Computed values

Cs2MoOF5 (I4mm) (-1.2% biaxial strain in the (001) plane) was studied in LDA, where its volume equals 18.1 Å³ per atom.
Within PBEsol, hexagonal Au1 Ca1 Sb1 (P63mc) (+2.4% uniaxial strain along [1-100]) is found to have a volume of 23.9 Å³ per atom. In the lab, unstrained Au1 Ca1 Sb1 (P63/mmc) shows a volume of 23.85 Å³/atom (diffraction).
Within PBEsol, rhombohedral Ga3 Hf1 Zn3 (R-3m) is found to have an elastic constant C33 of 156.9 GPa, an elastic constant C44 of 36.71 GPa, a Poisson's ratio (Hill average) of 0.259, a longitudinal speed of sound in a polycrystal of 4.441 km/s, a transverse speed of sound in a polycrystal of 2.534 km/s and an elastic Debye temperature of 323.4 K.
Within GFN1-xTB (tight binding), cubic Au1 Pd7 (Fm-3m) (remark: without LO-TO splitting) is found to have a top optical phonon of 190 cm⁻¹.
TiCuB (P-3m1) was studied in r2SCAN, where its density of states within about 0.2 eV of the Fermi level equals 0.432 states/eV per atom, its Drude plasma energy (mean over directions) equals 3.164 eV, its Drude plasma energy (in the basal plane) equals 3.675 eV, its Drude plasma energy (along c) equals 1.741 eV, its resistivity times mean free path, ρλ (mean over directions) equals 18.87 10⁻¹⁶ Ω m² and its resistivity times mean free path, ρλ (in the basal plane) equals 14.13 10⁻¹⁶ Ω m².
cubic Br6 Cs2 Sr1 Zn1 (Fm-3m) was studied in AM05+U, where its bulk modulus equals 23 GPa.
Within HSE06, trigonal Mo6 N1 (P-31m) (remark: without LO-TO splitting) is found to have a top optical phonon of 598 cm⁻¹.
Within HSE12+SOC, rhombohedral N1 Pd1 Zr2 (R-3m) is found to have a density of states within about 0.2 eV of the Fermi level of 0.465 states/eV per atom and a mean Fermi velocity of 4.502 10⁵ m/s.